Calculated properties

r2SCAN+D3(BJ) run on Sc4AgCu (P4/mmm), (110) surface, 9.1 Å film finished: electron work function = 3.32 eV
r2SCAN+SOC run on (11-20)-oriented trigonal TaWMo2C4 surface (#156), film thickness 4.4 Å finished: electron work function = 4.28 eV
BLYP run on La2YSc (R3m), (11-20) surface, 3.5 Å film finished: electron work function = 1.58 eV
DFT (PBEsol) run on (1 1 0)-oriented monoclinic EuTiO3Cl surface (#12), film thickness 10.7 Å finished: electron work function = 6.22 eV
DFT (PBEsol) run on (11-20)-oriented diyttrium carbide electride surface, film thickness 10.7 Å finished: electron work function = 2.77 eV [lab value: Y2C (R-3m): work function = 2.9 eV (polycrystal, photoelectron spectroscopy)]
DFT (PBEsol) run on (11-20)-oriented hexagonal VW2CN2 surface (#187), film thickness 8.5 Å finished: electron work function = 4.69 eV
DFT (PBEsol) run on WVO4 (P-421m), (001) surface, 11.1 Å film (remark: doubtful: the cell isn't fully relaxed) finished: electron work function = 4.61 eV
SG4 run on PtCu4Ga (P-3m1), (11-20) surface, 4.1 Å film finished: electron work function = 4.50 eV